crystal & symmetry & system & theory & volume [Å³/atom] & lab value \\
\hline
PbCdTeO6 & P312 & - & r2SCAN+rVV10 & 13.3 & - \\
MgZrAs2H & P1 & non-spin-polarized & DFT (r2SCAN) & 17.2 & - \\
BaHfN2 & P4/nmm & - & r2SCAN+rVV10 & 17.7 & - \\
YRhAs (yttrium rhodium arsenide) & Pnma & non-spin-polarized & DFT (r2SCAN) & 18.6 & - \\
HfPd3 & Pm-3m & - & DFT-PBE & 16.2 & HfPd3 (P63/mmc): volume 15.57 Å³/atom (diffraction) \\
BaCaSiS4 & Pnma & - & DFT (r2SCAN) & 27.0 & - \\
intermetallic URh2Cd2 & I4/mmm & - & DFT (r2SCAN) & 18.7 & - \\
intermetallic Pd8AuBi & P4/m & - & r2SCAN+rVV10 & 15.8 & - \\
Ni3OsIr2Pt2 & P4/mmm & - & DFT (r2SCAN) & 13.2 & - \\
Ag2ZrBr6 (silver zirconium bromide) & R-3 & - & r2SCAN+rVV10 & 28.3 & - \\
intermetallic BaPtCd2 & Cmcm & - & DFT-PBE & 26.7 & - \\
perovskite potassium magnesium fluoride & - & - & DFT (r2SCAN) & 12.5 & volume 12.70 Å³/atom (diffraction) \\
CaSnN2 & R-3m & - & DFT (r2SCAN) & 13.1 & - \\
BaMgSn & P4/nmm & - & DFT (r2SCAN) & 33.3 & - \\
wurtzite aluminum antimonide & - & - & r2SCAN+rVV10 & 29.2 & AlSb (F-43m): volume 28.86 Å³/atom (diffraction) \\
K2CdBr2F2 & I4/mmm & - & rev-vdW-DF2 & 23.8 & - \\